Within SOGGA, Ag2POF5 in Imm2 is found to have an average volume per atom of 15.8 Å^3/atom. Within PET-MAD-S 1.6 (machine-learned potential), chalcopyrite zinc tin phosphide (+1% biaxial strain in the (001) plane) is found to have an average volume per atom of 22.9 Å^3/atom. BeCdHg4Zn2Te8 in #8 (at 2 GPa) was studied in r2SCAN meta-GGA, where its average volume per atom equals 30.6 Å^3/atom. Within r2SCAN meta-GGA, Li2AgTaSe2S2 in #42 is found to have an average volume per atom of 23.8 Å^3/atom. Pd5Zn3 in #65 was studied in PET-MAD-S 1.6 (machine-learned potential), where its average volume per atom equals 14.2 Å^3/atom. V2MoNi in #123 (at 6 GPa) was studied in PET-OMat-S (machine-learned potential), where its average volume per atom equals 13.0 Å^3/atom. Ba2TiSnO6 in #225 was studied in r2SCAN meta-GGA, where its average volume per atom equals 13.4 Å^3/atom. Within r2SCAN+D3(BJ), LiSbO2 in #11 is found to have an average volume per atom of 13.8 Å^3/atom. Within PET-OMat-S (machine-learned potential), Ca3PbSe4 in #123 is found to have an average volume per atom of 27.5 Å^3/atom. Sn3Zn3Se5Te in #99 was studied in r2SCAN meta-GGA, where its average volume per atom equals 24.4 Å^3/atom. Within HSE06 hybrid DFT, Li3VTe4 in #215 is found to have an average volume per atom of 36.0 Å^3/atom. Within r2SCAN meta-GGA, nickel selenide (NiSe) in #63 is found to have an average volume per atom of 15.2 Å^3/atom. Measurements on NiSe (P63/mmc) find a volume of 15.55 Å³/atom (diffraction).